First-principles data

Task: estimate the vdW-DF3-opt2 result for epsilon-InSe [P-6m2] (remark: without LO-TO splitting).
Answer: maximum zone-center phonon frequency (no LO-TO splitting) 219 cm⁻¹
As measured, it has a highest zone-centre phonon of 226 cm⁻¹ (Raman scattering).

Q: What does r²SCAN give for TaPt3 [Pm-3m] (on the lattice of TaRu3)?
A: The avg. NN distance rNN is 2.738 Å and the average distance from the Pt site to its 12 nearest neighbors is 2.738 Å.

Q: What does r²SCAN give for B11 TiAg [P4/nmm] (remark: without LO-TO splitting)?
A: The maximum zone-center phonon frequency (no LO-TO splitting) is 301 cm⁻¹.

Q: What does HSE06+D3(BJ) give for 1T-Te2Ti?
A: The V/N is 24.5 Å^3/atom.
When it is measured, the volume is 26.76 Å³/atom (diffraction).

Q: What does PBEsol+DMFT give for Hg2Mn3S2Te3 [R3m] (remark: not the ground state)?
A: The largest lasting magnetic moment of any d shell in the paramagnetic regime is 4.583 μB and the maximum short-time (τ = 0) d-shell moment is 4.619 μB.

Q: What does GGA-PBEsol give for Ca2CuGe2Ni [P-4m2]?
A: The density of states within about 0.2 eV of the Fermi energy is 0.576 states/eV per atom, the G_VRH is 37.41 GPa, the VRH Young's modulus is 94.30 GPa, the C11 is 134.6 GPa, the C12 is 25.47 GPa and the C13 is 44.80 GPa.

Task: estimate the r²SCAN result for hexagonal PRuZr (remark: doubtful).
Answer: phonon-induced electrical resistivity parallel to the basal plane at room temperature 612.4 μΩ-cm, c-axis ρe-ph at room temperature 117.7 μΩ-cm, electron-phonon coupling constant λ 2.412 and electron mean free path λ (300 K) 0.726 nm
In experiments on it, the electron–phonon coupling constant is 0.79 (by McMillan's formula, from Tc and the specific-heat Debye temperature).

Task: estimate the HSE result for YZnAs [P-6m2] (remark: doubtful: it includes the strain energy of another functional's geometry).
Answer: formation energy per atom -0.85 eV per atom

Task: estimate the SevenNet-0 (machine-learned potential) result for ordered Hf0.5Zr1.5NiGa3 [R3m].
Answer: formation energy per atom -0.55 eV per atom

Task: estimate the r²SCAN result for Cd4S6SeZn3 [R3m] (biaxial ε∥ = +1%, (0001) plane).
Answer: strain energy Es 1.555 meV per atom and direction-averaged in-plane stress σip (positive for tension) 1.058 GPa

Task: estimate the GGA-PBEsol result for Ca4GeTe5 [I4].
Answer: D_calc 4.765 g/cc, avg. NN distance rNN 3.022 Å, a-axis lattice constant 9.863 Å, unit-cell parameter c 6.240 Å and average distance from the Te site to its 6 nearest neighbors 3.121 Å

Task: estimate the r²SCAN result for φ-AgIn2 [I4/mcm] (-4.5% biaxial strain in the (110) plane, other dimensions held) (remark: without LO-TO splitting).
Answer: maximum zone-center phonon frequency (no LO-TO splitting) 213 cm⁻¹

Task: estimate the HSE06+D3(BJ) result for BiClZn [Cmcm].
Answer: calculated electronic band gap 0.54 eV

Q: What does HSE give for ordered MnSb0.2As0.8 [Immm]?
A: The density of states within about 0.2 eV of the Fermi energy is 0.239 states/eV per atom, the spin polarisation in the vicinity of the Fermi level is 72.93 % and the largest on-site spin moment is 4.380 μB.

Q: What does rSCAN give for CuAu-I-type MnPd (+3% axial strain in the [001] direction)?
A: The net spin moment is 0.00 μB per atom.

Task: estimate the HSE result for SY2 [P4/nmm] (keeping the Sc2S lattice).
Answer: calculated electronic band gap 0.00 eV